Simulation summary

DFT-PBE predicts that NaPb in P4/mmm has a density of states within about 0.2 eV of the Fermi level of 0.443 states/eV per atom and a mean Fermi velocity of 10.65 10⁵ m/s.
DFT-PBE gives the (010) surface plane of ordered W₀.₅Mo₀.₅GeSi in Amm2 (film 7.0 angstroms in thickness) a density of states within about 0.2 eV of the Fermi level of 0.694 states/eV per atom.
DFT (LDA) gives the (100) surface plane of ordered Ba₀.₅Sr₀.₅Si₂ in I-4m2 (film 9.0 angstroms in thickness) a density of states within about 0.2 eV of the Fermi level of 0.398 states/eV per atom.
DFT-PBEsol predicts that the (001) surface plane of In₂Ga in I4/mmm (film 6.3 angstroms in thickness) has a density of states within about 0.2 eV of the Fermi level of 0.575 states/eV per atom.
DFT-PBEsol predicts that a slab cut parallel to the (001) plane of NiGe (nickel germanide) (thickness ~9 Å, Si replacing the outermost Ge atoms) has a density of states within about 0.2 eV of the Fermi level of 0.449 states/eV per atom.
DFT (r2SCAN) predicts that the (100) surface of HfTa4C5 in C2/m (4.6 Å film) has a density of states within about 0.2 eV of the Fermi level of 0.489 states/eV per atom.
AM05 predicts that the (010) surface of Ba2GeSi in Amm2 (5.0 Å film) has a density of states within about 0.2 eV of the Fermi level of 0.696 states/eV per atom.
DFT-PBEsol predicts that the (111) surface plane of B32 LiZn (film 3.5 angstroms in thickness) (remark: doubtful) has a density of states within about 0.2 eV of the Fermi level of 0.575 states/eV per atom.
DFT-PBE gives the (110) surface plane of Mn₂NiZn in P4/mmm (film 8.3 angstroms in thickness) a density of states within about 0.2 eV of the Fermi level of 0.572 states/eV per atom, a spin polarisation near the Fermi level of -26.41 % and a largest spin moment on one atom of 3.750 μB.
DFT (r2SCAN) gives the (110) surface plane of LiRh₂As in Fm-3m (film 6.2 angstroms in thickness) a density of states within about 0.2 eV of the Fermi level of 0.397 states/eV per atom.
DFT-PBE gives the (110) surface plane of Zr₂OsCu in P4/mmm (film 9.2 angstroms in thickness) a density of states within about 0.2 eV of the Fermi level of 0.783 states/eV per atom.
DFT (LDA) predicts that θ-Al2Cu in I4/mcm has a density of states within about 0.2 eV of the Fermi level of 0.338 states/eV per atom.
DFT (r2SCAN) predicts that the (010) surface plane of NaY₂ScS₄ in C2/m (film 3.9 angstroms in thickness) has a density of states within about 0.2 eV of the Fermi level of 0.531 states/eV per atom.
r²SCAN+D4 predicts that the (100) surface plane of Ag₃Sb in Pmmn (film 4.9 angstroms in thickness) has a density of states within about 0.2 eV of the Fermi level of 0.154 states/eV per atom.
DFT (LDA) predicts that the (11-20) surface of HfNbCN in R3m (9.4 Å film) (remark: doubtful) has a density of states within about 0.2 eV of the Fermi level of 0.289 states/eV per atom.
revPBE predicts that the (001) surface plane of HfGa2-type TiAl₂ (film 6.0 angstroms in thickness) has a density of states within about 0.2 eV of the Fermi level of 0.409 states/eV per atom.
rev-vdW-DF2 predicts that FeC₂N₂S₂ in C2/m has a density of states within about 0.2 eV of the Fermi level of 0.455 states/eV per atom, a spin polarisation near the Fermi level of -86.42 % and a largest spin moment on one atom of 3.372 μB. In experiments on FeC2N2S2 (C2/m), the ordered moment is 4.95 μB (for Fe, 10 K, neutron powder diffraction).
rev-vdW-DF2 gives the (100) surface plane of BaCu₂As₂ in I4/mmm (film 4.2 angstroms in thickness) a density of states within about 0.2 eV of the Fermi level of 0.476 states/eV per atom.
DFT (LDA) gives the (11-20) surface plane of silver subfluoride (Ag₂F) in P-3m1 (film 7.4 angstroms in thickness) a density of states within about 0.2 eV of the Fermi level of 0.141 states/eV per atom.
WC predicts that the (0001) surface plane of hexagonal close-packed zinc (film 12.3 angstroms in thickness) has a density of states within about 0.2 eV of the Fermi level of 0.168 states/eV per atom.
DFT (r2SCAN) gives the (010) surface plane of Ta₂Nb₂CN₃ in C2/m (film 4.5 angstroms in thickness) a density of states within about 0.2 eV of the Fermi level of 0.574 states/eV per atom.
DFT (r2SCAN) predicts that the (110) surface plane of PtAgCu₂ in Pmm2 (film 6.6 angstroms in thickness) (remark: doubtful) has a density of states within about 0.2 eV of the Fermi level of 0.360 states/eV per atom.
DFT-PBE gives the (100) surface plane of epsilon-Ag₃Sn in Pmmn (film 7.3 angstroms in thickness) a density of states within about 0.2 eV of the Fermi level of 0.324 states/eV per atom.
DFT-PBE gives the (001) surface of MnP-type IrSi in Pnma (12.6 Å film) a density of states within about 0.2 eV of the Fermi level of 0.439 states/eV per atom.
DFT (r2SCAN) gives the (10-10) surface plane of ZrN (zirconium nitride) in P6₃/mmc (film 11.0 angstroms in thickness) a density of states within about 0.2 eV of the Fermi level of 0.335 states/eV per atom.
DFT-PBE predicts that the (11-20) surface plane of TiMoN₂ in P-6m2 (film 5.7 angstroms in thickness) has a density of states within about 0.2 eV of the Fermi level of 0.738 states/eV per atom.
DFT-PBE predicts that AlB₂ (aluminum diboride) in P6/mmm has a density of states within about 0.2 eV of the Fermi level of 0.125 states/eV per atom.
DFT-PBE gives the (111) surface plane of CoCu₂ in Fm-3m (film 6.4 angstroms in thickness) (remark: doubtful: the cells may differ in a second way, such as a distortion that only some of them made, so their differences needn't come from the stated change) a density of states within about 0.2 eV of the Fermi level of 1.474 states/eV per atom, a spin polarisation near the Fermi level of -74.94 % and a largest spin moment on one atom of 1.812 μB.
DFT-PBE gives the (11-20) surface plane of CoCu in P-6m2 (film 7.5 angstroms in thickness) a density of states within about 0.2 eV of the Fermi level of 1.046 states/eV per atom, a spin polarisation near the Fermi level of -70.67 % and a largest spin moment on one atom of 1.836 μB.
r²SCAN+SOC gives the (11-20) surface of AgAl in R-3m (4.4 Å film) a density of states within about 0.2 eV of the Fermi level of 0.643 states/eV per atom.
DFT-PBEsol gives the (010) surface plane of TiVO₄ in Cmmm (film 9.8 angstroms in thickness) a density of states within about 0.2 eV of the Fermi level of 0.347 states/eV per atom, a spin polarisation near the Fermi level of 99.11 % and a largest spin moment on one atom of 1.330 μB.
DFT (LDA) gives a two-dimensional (2D) nanosheet of ordered FePS₁.₅Se₁.₅ in Cm (1L) a density of states within about 0.2 eV of the Fermi level of 0.649 states/eV per atom, a spin polarisation near the Fermi level of -64.33 % and a largest spin moment on one atom of 3.195 μB.